First-principles data

| Formula | Space group | Theory | Mean atomic volume [Å³ per atom] | expt. |
|---|---|---|---|---|
| Sb4S3Te2Se | Pm, monoclinic | MACE-MPA-0+D3(BJ) (machine-learned potential) | 27.8 | - |
| BaSrZrPbO6 | F-43m, cubic | GGA-PBEsol | 14.9 | - |
| Ge4Te3S | Pm-3m, cubic | GGA-PBE | 25.6 | - |
| titanium tantalum oxide TiTaO4 | I-4m2, tetragonal | GGA-PBE | 12.7 | - |
| Sn4GeC3 | P-43m, cubic | PET-OMAD-S (machine-learned potential) | 18.7 | - |
| AlGaPSb | Pm, monoclinic | r²SCAN | 24.6 | - |
| tin disulfide | Fd-3m, cubic | GGA-PBEsol | 23.1 | - |
| CdI2-type tin diselenide | - | PBE+D3(BJ) | 25.5 | volume = 25.74 Å³/atom (diffraction) |